{"formula": "Sc₂InN₃", "sg": "P3m1, #156", "xc": "DFT-PBEsol", "volume [Å³ per atom]": 14.6}
{"formula": "CuAu-ordered Ga₂PAs", "sg": "P4̄m2, #115", "case": "biaxially strained by +1.5% in the (001) plane", "xc": "PET-MAD-S 1.6+D3(BJ) (machine-learned potential)", "volume [Å³ per atom]": 21.5}
{"formula": "fcc Ir", "sg": "Fm-3m", "case": "+3% biaxial strain in the (001) plane", "xc": "GFN1-xTB (tight binding)", "volume [Å³ per atom]": 15.8, "expt.": "unstrained Ir (Fm-3m): volume 14.15 Å³/atom (diffraction)"}
{"formula": "cubic BAs", "sg": "F-43m", "case": "+4.5% uniaxial strain along [111]", "xc": "GFN1-xTB (tight binding)", "volume [Å³ per atom]": 13.5, "expt.": "unstrained BAs (F-43m): volume 13.63 Å³/atom (diffraction)"}